* pyrite-type RuS₂, at 9 GPa: B3LYP calculated min. direct gap 2.642 eV; vs lab value: RuS2 (Pa-3) at ambient pressure: smallest direct gap = 1.85 eV
* PbCdS₂ (lead cadmium sulfide) (space group #8), on the lattice of PbCdSe2: r2SCAN+rVV10 calculated min. direct gap 1.888 eV
* ordered In₁.₅Ga₀.₅O₃ (space group #146): HSEsol calculated min. direct gap 2.965 eV
* GaPO₄ (space group #20), +1.6% uniaxial strain along [010]: DFT (LDA) calculated min. direct gap 4.334 eV; vs lab value: unstrained GaPO4 (P3121): band gap = 7.1 eV
* ordered AlSe₀.₅S₀.₅, two-dimensional structure, +3% biaxial strain in its plane: HSE06@PBE calculated min. direct gap 3.437 eV
* MgSn₂O₃ (magnesium tin oxide), two-dimensional structure, +2% uniaxial strain along a shortest lattice vector: HSE06@PBE calculated min. direct gap 3.229 eV
* cinnabar-type HgTe: GW (G0W0 from PBE) calculated min. direct gap 1.262 eV; vs lab value: HgTe (F-43m): band gap = 0.0 eV (300 K)
* rhodochrosite (MnCO₃): DFT-PBE calculated min. direct gap 2.503 eV
* CuAu-ordered Ga₀.₅Al₀.₅N, -0.5% biaxial strain in the (110) plane: GW (G0W0 from PBE) calculated min. direct gap 3.853 eV
* HfSSe (space group #156), -0.5% biaxial strain in the (0001) plane: GW (G0W0 from PBE) calculated min. direct gap 2.338 eV
* YGa₂AlN₄ (yttrium gallium aluminum nitride) (space group #111): DFT (LDA) calculated min. direct gap 2.226 eV
* BiSbTe₃, two-dimensional structure: revPBE+D3(BJ) calculated min. direct gap 1.065 eV
* HfSiC₂ (space group #186): HSE06@PBE calculated min. direct gap 1.836 eV
* Sr2TiSnO6 (space group I4/m): PBEsol0 calculated min. direct gap 5.191 eV
* Hg₂SO₄ (space group #13), -2% biaxial strain in the (001) plane: r2SCAN+rVV10 calculated min. direct gap 3.166 eV
* InGaAlN₃ (indium gallium aluminum nitride) (space group #8), -1.5% biaxial strain in the (001) plane: RPBE calculated min. direct gap 1.427 eV
* Cs2PbGeBr6 (space group Fm-3m): hybrid DFT (HSE06) calculated min. direct gap 1.450 eV
* GeSc₂SeTe₃ (space group #44): DFT-PBE calculated min. direct gap 0.325 eV
* ordered Ge₀.₀₆₂₅Si₀.₉₃₇₅ (space group #38), -0.8% biaxial strain in the (010) plane: DFT-PBE calculated min. direct gap 0.501 eV
* TiGe₂O₆ (space group #5), +3% uniaxial strain along [001]: HSE03 calculated min. direct gap 5.727 eV
* Mo₃S₄Te₂, two-dimensional structure: PBE0@PBE calculated min. direct gap 2.798 eV
* ordered ZnIn₀.₅Al₁.₅O₄ (space group #8): PBE+D3(BJ) calculated min. direct gap 2.104 eV
* tetragonal GeO₂: HSE06@PBE calculated min. direct gap 3.420 eV; vs lab value: band gap = 4.68 eV (rutile)
* ordered Ba₀.₅Sr₀.₅HfO₃ (space group #225), +3% biaxial strain in the (001) plane: HSE06@PBE calculated min. direct gap 5.200 eV